First-principles data

We ran HSE06 on Cu$_4$Cd$_3$WS$_8$ in I$\bar{4}$m2, #119 and found that its computed band-gap energy is 1.20 eV.
When Rh$_3$Be in P4/mmm, #123 is calculated with r2SCAN, the computed band-gap energy is 0.00 eV.
We ran HSE06 on LiBF$_3$(BF$_4$) in P3, #143 and found that its computed band-gap energy is 9.84 eV.
When IrBr3 in C2/m is calculated with HSE06, the computed band-gap energy is 2.76 eV.
When stannic sulfide in C2/m, #12 is calculated with HSE06+D3, the computed band-gap energy is 1.61 eV. Measurements on SnS2 (P-3m1) find a band gap of 2.34 eV (indirect absorption edge at 5-300 K).
We ran HSE06 on disilver telluride in Pbcm, #57 and found that its computed band-gap energy is 1.29 eV. Experiment gives Ag2Te (P21/c) a band gap of 0.05 eV.
We ran HSE06 on Na$_2$TlAuO$_2$ in Pnnm, #58 and found that its computed band-gap energy is 0.34 eV.
When ScNi$_2$Pb in Fm$\bar{3}$m, #225 is calculated with r2SCAN, the computed band-gap energy is 0.00 eV.